First-principles data

LDA run on Heusler FeCo2Ga finished: magnetic moment per atom = 1.23 μB per atom [experimental value: saturation moment per atom = 1.292 μB]
GGA-PBEsol run on NiCo2SiGe in P-6m2, hexagonal, at 12 GPa finished: ρ0λ along c = 14.96 10⁻¹⁶ Ω m²
r2SCAN+D3(BJ) run on cinnabar (HgS) in P3221, +0.75% shear strain between [0001] and [1-100] finished: lowest zone-centre optic mode frequency (negative when imaginary) = 36.38 cm⁻¹
r2SCAN+D3(BJ) run on HfZrSe2Te2 in P-3m1 finished: mean atomic volume = 27.9 Å³/atom
evGW0@PBEsol run on tetragonal KN3 in I4/mcm, -1% uniaxial strain along [100] finished: calculated minimum vertical band gap = 7.593 eV
r²SCAN run on NaYSeTe in R3m finished: formation energy = -1.79 eV atom⁻¹
GGA-PBEsol run on Ca2HgZnSe4 in R3m, rhombohedral, on the lattice of Ca2HgZnS4 (remark: doubtful) finished: ε∞ (isotropic average) = 6.639, direction-averaged n(0) = 2.577
r²SCAN run on CdTa2O6 in C2/m, monoclinic finished: orientationally averaged effective hole mass (harmonic average) = 1.187 m_0
GGA-PBEsol run on ScAuAg2 in I4/mmm finished: bulk modulus B0 = 123 GPa
SG4 run on BaMg2Cu2 in I4/mmm, tetragonal, -0.75% uniaxial strain along [001] (remark: without LO-TO splitting) finished: highest optical phonon frequency at Γ = 249 cm⁻¹
r²SCAN run on Ga4AlP3As2 in R3m, rhombohedral, +3% biaxial strain in the (10-10) plane, other dimensions held (remark: without LO-TO splitting) finished: highest optical phonon frequency at Γ = 403 cm⁻¹
r²SCAN run on W3MoC4 in P-6m2, hexagonal finished: electronic DOS in a window of about ±0.2 eV centered on the Fermi energy = 0.153 states/eV per atom
r²SCAN run on Zr2Zn2GaSn in P-6m2, hexagonal finished: electronic DOS in a window of about ±0.2 eV centered on the Fermi energy = 0.283 states/eV per atom, direction-averaged Drude plasma frequency = 3.915 eV, basal-plane Drude plasma energy ħω_p = 2.257 eV, Drude plasma energy ħω_p along the c axis = 5.982 eV, (ρλ)_avg over directions = 20.49 10⁻¹⁶ Ω m², ρ0λ within the basal plane = 52.06 10⁻¹⁶ Ω m²
LDA run on NbPt2Ni in I-4m2, tetragonal finished: mean atomic volume = 14.2 Å³/atom
DSH run on LuGaNb2O8 in Cm, monoclinic finished: calculated Eg = 6.14 eV
r²SCAN run on LiAgGa2S4 in I-4, tetragonal finished: me* = 0.26 m_0
r2SCAN+D3(BJ) run on MgIn2SeS3 in P1, triclinic finished: ε∞ (isotropic average) = 5.093, direction-averaged n(0) = 2.257
BEEF-vdW run on TiMg2 in P6/mmm, hexagonal finished: mean atomic volume = 20.3 Å³/atom
HSE06 run on RbAgHfF6 in P312, trigonal, on the lattice of KAgHfF6 finished: calculated minimum vertical band gap = 5.398 eV
PET-OMAD-S (machine-learned potential) run on PbTe3 in P4/mmm finished: lowest zone-centre optic mode frequency (negative when imaginary) = 29.42 cm⁻¹
SevenNet-0+D3(BJ) (machine-learned potential) run on SrCuO6I in P312, +1.5% uniaxial strain along [1-100] finished: energy difference ΔE with respect to the unstrained lattice = 0.790 meV per atom, uniaxial stress (+ tensile, − compressive) = 1.250 GPa
HSE06 run on NaVTe3 in C222_1, orthorhombic (remark: doubtful: it relaxed to a cell whose proportions differ from the given one's by over 8%; without LO-TO splitting) finished: highest optical phonon frequency at Γ = 311 cm⁻¹
LDA run on PtNO2F6 in Cmmm, orthorhombic, at 3 GPa finished: calculated Eg = 0.00 eV
vdW-DF2 run on Na2ThBr6 in P-31m, trigonal finished: mean atomic volume = 35.2 Å³/atom